TiVMoN3 (P3m1), at 1.5 GPa | GGA-PBE | near-Fermi-level density of states (DOS, window half-width ≈ 0.2 eV): 0.531 states/eV per atom
Sr2TiMnO6 (P4/mmm) | PBE+U (remark: not the ground state; doubtful) | near-Fermi-level density of states (DOS, window half-width ≈ 0.2 eV): 0.103 states/eV per atom | spin polarisation near the Fermi level: -1.31 %
RuIrCo (Imm2), -1.6% uniaxial strain along [001] | GGA-PBE | near-Fermi-level density of states (DOS, window half-width ≈ 0.2 eV): 1.131 states/eV per atom | average Fermi velocity: 3.859 10⁵ m/s | spin polarisation near the Fermi level: -19.33 % | maximum spin magnetic moment on a single atom: 0.923 μ_B | total energy per atom referenced to zero strain: 5.343 meV/atom | longitudinal stress in uniaxial tension (+) or compression (−): -8.213 GPa
V6FeNi (Pm-3) | MS2 | near-Fermi-level density of states (DOS, window half-width ≈ 0.2 eV): 0.759 states/eV per atom
Ca2Cd3Si (R-3m) | GGA-PBE | near-Fermi-level density of states (DOS, window half-width ≈ 0.2 eV): 0.482 states/eV per atom
rock-salt GdN | GGA-PBE | near-Fermi-level density of states (DOS, window half-width ≈ 0.2 eV): 0.053 states/eV per atom | spin polarisation near the Fermi level: 82.24 % | maximum spin magnetic moment on a single atom: 6.942 μ_B [experimental value: GdN (Fm-3m): ordered moment 7 μB (film, 79.4 nm, for Gd, SQUID saturation magnetisation)]
NbO2 (P42/mnm), on the lattice of VO2 | PW91 | near-Fermi-level density of states (DOS, window half-width ≈ 0.2 eV): 0.496 states/eV per atom
hcp Ir | LDA | near-Fermi-level density of states (DOS, window half-width ≈ 0.2 eV): 1.225 states/eV per atom
ZrN (P63/mmc), +0.5% uniaxial strain along [0001] | LDA+SOC | near-Fermi-level density of states (DOS, window half-width ≈ 0.2 eV): 0.390 states/eV per atom | average Fermi velocity: 4.548 10⁵ m/s
TiInN2 (C2/m), -0.5% uniaxial strain along [010] | GGA-PBE | near-Fermi-level density of states (DOS, window half-width ≈ 0.2 eV): 0.414 states/eV per atom | total energy per atom referenced to zero strain: 0.305 meV/atom | longitudinal stress in uniaxial tension (+) or compression (−): -1.602 GPa
CuInO2 (P3m1), on the lattice of CuGaO2 | WC | near-Fermi-level density of states (DOS, window half-width ≈ 0.2 eV): 0.433 states/eV per atom | average Fermi velocity: 2.167 10⁵ m/s
TaNbSe5 (Pm) | r²SCAN | near-Fermi-level density of states (DOS, window half-width ≈ 0.2 eV): 0.589 states/eV per atom
HfH2 (I4/mmm), on the lattice of TiH2 | r²SCAN | near-Fermi-level density of states (DOS, window half-width ≈ 0.2 eV): 0.185 states/eV per atom
K2TlIn (F-43m) | LDA | near-Fermi-level density of states (DOS, window half-width ≈ 0.2 eV): 0.272 states/eV per atom | average Fermi velocity: 5.299 10⁵ m/s
ordered SrGa1.5Al2.5 (P2), at 4 GPa | GGA-PBEsol | near-Fermi-level density of states (DOS, window half-width ≈ 0.2 eV): 0.232 states/eV per atom
Nb2W5 (C2/m), -0.5% biaxial strain in the (010) plane | GGA-PBE | near-Fermi-level density of states (DOS, window half-width ≈ 0.2 eV): 0.422 states/eV per atom | total energy per atom referenced to zero strain: 1.131 meV/atom | average in-plane normal stress (+ tensile, − compressive): -2.229 GPa
Cs2AuTlI6 (P4/mmm) | GGA-PBE | near-Fermi-level density of states (DOS, window half-width ≈ 0.2 eV): 0.344 states/eV per atom
VTiSi (F-43m) | GGA-PBEsol | near-Fermi-level density of states (DOS, window half-width ≈ 0.2 eV): 1.089 states/eV per atom | average Fermi velocity: 3.219 10⁵ m/s | spin polarisation near the Fermi level: -29.84 % | maximum spin magnetic moment on a single atom: 2.207 μ_B
ReSSe (P-6m2) | PBE+rVV10L | near-Fermi-level density of states (DOS, window half-width ≈ 0.2 eV): 0.823 states/eV per atom
AlB3N2As2 (Pmm2), on the lattice of AlB3N2P2 | r2SCAN+rVV10 | near-Fermi-level density of states (DOS, window half-width ≈ 0.2 eV): 0.156 states/eV per atom
LaRhAs (I41md), +1.5% uniaxial strain along [110] | GGA-PBEsol | near-Fermi-level density of states (DOS, window half-width ≈ 0.2 eV): 0.553 states/eV per atom | total energy per atom referenced to zero strain: 1.345 meV/atom | longitudinal stress in uniaxial tension (+) or compression (−): 1.363 GPa
TiW2NbSi4 (Pmm2), +1.6% uniaxial strain along [100] | GGA-PBE | near-Fermi-level density of states (DOS, window half-width ≈ 0.2 eV): 0.489 states/eV per atom | total energy per atom referenced to zero strain: 1.492 meV/atom | longitudinal stress in uniaxial tension (+) or compression (−): 1.961 GPa
ordered In0.5Al0.5 (R-3m) | GGA-PBEsol | near-Fermi-level density of states (DOS, window half-width ≈ 0.2 eV): 0.430 states/eV per atom | average Fermi velocity: 13.75 10⁵ m/s
NbWCr2N2 (P4mm) | r²SCAN (remark: doubtful: the average over energy may be far from the value at the Fermi level itself, and can even change the other way) | near-Fermi-level density of states (DOS, window half-width ≈ 0.2 eV): 0.376 states/eV per atom